compound & symmetry & system & method & remark & result & experimental value \\
\hline
ZrSe3 & P21/m, monoclinic & +2% [010] uniaxial strain, lateral dimensions fixed & HSE06+D3(BJ) & without LO-TO splitting & maximum zone-center phonon frequency (no LO-TO splitting) 311 cm-1 & unstrained ZrSe3 (P21/m): highest zone-centre phonon = 302 cm⁻¹ (298 K, Ag mode, Raman) \\
BaMnSO & P21/m, monoclinic & using the BaCoSO cell parameters & HSE06 & doubtful: two programs disagree under PBEsol & largest local spin magnetic moment μ_spin 4.019 μ_B & - \\
NiPtCu8 & P4/m & - & GAM & - & volume 13 A^3/atom & - \\
Zn3In3As2PTe3 & Cm, monoclinic & - & GGA-PBEsol & - & electron effective mass 0.03 mₑ & - \\
InPd2Cu & Fm-3m, cubic & - & HISS+SOC & - & electronic density of states near the Fermi level (within about 0.2 eV) 0.304 states/eV per atom; mean Fermi speed 10.61 10⁵ m/s & - \\
Ge2Bi2S5 & P-3m1, trigonal & - & r2SCAN+rVV10 & - & heat of formation -0.4 eV/atom & - \\
SrMgC2O6 & R-3, rhombohedral & under biaxial strain of -1% in the (0001) plane & r²SCAN & - & volume 11 A^3/atom & - \\
MgZnCdSSe2 & Cc, monoclinic & - & r2SCAN+SOC & - & directional harmonic mean hole mass ⟨1/m_h*⟩⁻¹ 0.449 mₑ & - \\
FrPdO2 & Cmcm, orthorhombic & - & r²SCAN & without LO-TO splitting & maximum zone-center phonon frequency (no LO-TO splitting) 611 cm-1 & - \\
ordered ZnSe0.5Te0.5 & P3m1, trigonal & - & PET-MAD-S 1.6+D3(BJ) (machine-learned potential) & - & volume 25 A^3/atom & - \\
Sc4ZrTi3In4 & C2/m, monoclinic & - & HISS & doubtful: the cell isn't fully relaxed & total magnetic moment per atom 0.7 μB/atom & - \\
TiCuAl4 & I4/mmm, tetragonal & - & r²SCAN & - & lattice parameter a 6.367 Å; cell parameter along the c axis 5.467 Å; mass per unit volume 3.287 g/cm3; mean nearest-neighbor separation 2.634 Å & - \\
Mg3Pt2Au & P4/mmm, tetragonal & +1.5% biaxial strain parallel to (110), zero out-of-plane strain & r²SCAN & - & calculated band gap 0.0 eV & - \\
B5N4P & I-4, tetragonal & - & PET-OMat-S (machine-learned potential) & - & volume 7 A^3/atom & - \\
CuAgCdSnSTe3 & P1, triclinic & - & r²SCAN & - & mass per unit volume 5.761 g/cm3; mean nearest-neighbor separation 2.493 Å; lattice parameter a 6.202 Å; lattice constant b 6.242 Å; cell parameter along the c axis 7.456 Å; mean bond length at the Ag site for 4-fold coordination 2.732 Å & - \\
Ti2W & I4/mmm, tetragonal & +3% biaxial strain parallel to (001), zero out-of-plane strain & EAM (force field) & - & softest optical mode frequency at q = 0 (negative if unstable) 167.4 cm-1 & - \\
ZnMg2 & I4/mcm, tetragonal & - & HSE12s+SOC & - & electronic density of states near the Fermi level (within about 0.2 eV) 0.372 states/eV per atom & - \\
ordered Cd0.25Zn0.75S & Amm2, orthorhombic & under biaxial strain of +1.6% in the (001) plane & GGA-PBEsol & - & energy difference ΔE with respect to the unstrained lattice 2.482 meV atom⁻¹; half-trace of the in-plane stress tensor (compression negative) 1.196 GPa & - \\
Li3ClBr2 & Imm2, orthorhombic & - & GGA-PBEsol & - & maximum zone-centre phonon frequency ω_max of the modelled cell 370.4 cm-1 & - \\
AlB3As4 & R3m & at 16 GPa & r²SCAN & - & volume 14 A^3/atom & - \\
HfNbCSi & Pmn21, orthorhombic & - & optB88-vdW & - & electronic density of states near the Fermi level (within about 0.2 eV) 0.514 states/eV per atom & - \\
RbKTl2Ag4Te4 & C2/m, monoclinic & - & GGA-PBEsol & - & average Ag-site bond length (3 nearest neighbors) 2.740 Å & - \\
VWPd2 & Cmmm, orthorhombic & - & r²SCAN & - & heat of formation 0.0 eV/atom & - \\
Al4NAs3 & Amm2, orthorhombic & under biaxial strain of +3% in the (010) plane & r²SCAN & doubtful: the average over energy may be far from the value at the Fermi level itself, and can even change the other way & electronic density of states near the Fermi level (within about 0.2 eV) 0.076 states/eV per atom & - \\
Cu2ZnSnS4 & I-4 & +3.6% biaxial strain in the (001) plane, other dimensions held & HISS & - & calculated band gap 1.9 eV & - \\
K2CaCdSb2 & P-4m2, tetragonal & ε_[100] = +2.4%, uniaxial & HSE06 & - & cell parameter along the c axis 8.347 Å; mass per unit volume 3.694 g/cm3; mean nearest-neighbor separation 3.249 Å; shortest K nearest-neighbour distance 3.623 Å; first-shell K bond distance (max.) 3.921 Å; mean strain normal to the load axis -0.491 % & - \\
TiP2O6F2 & P-3m1 & - & optB88-vdW & doubtful & electron effective mass 1.40 mₑ & - \\
K3YNb2O8 & P-3m1, trigonal & - & HSE06 & - & calculated direct gap E_g,dir 6.026 eV & - \\
wurtzite CdSe & P63mc, hexagonal & - & TPSS & - & volume 30 A^3/atom & volume = 28.05 Å³/atom (diffraction) \\
ZnIn2Te4 & I-4 & - & DD-r2SCANH & - & calculated band gap 1.9 eV & band gap = 1.4 eV (indirect, photoconductivity) \\
WTiZrSnS8 & P-1, triclinic & - & GGA-PBEsol & - & volume 21 A^3/atom & - \\
Ga2AlN2As & Cm, monoclinic & - & GGA-PBEsol & - & electronic density of states near the Fermi level (within about 0.2 eV) 0.078 states/eV per atom; Hill shear modulus 69.24 GPa; Hill-averaged Young's modulus 176.6 GPa; Poisson's ratio (Voigt–Reuss–Hill average) 0.275; Vickers hardness H_V from an empirical formula 10.46 GPa; aggregate compressional wave velocity V_P 6.493 km s⁻¹ & - \\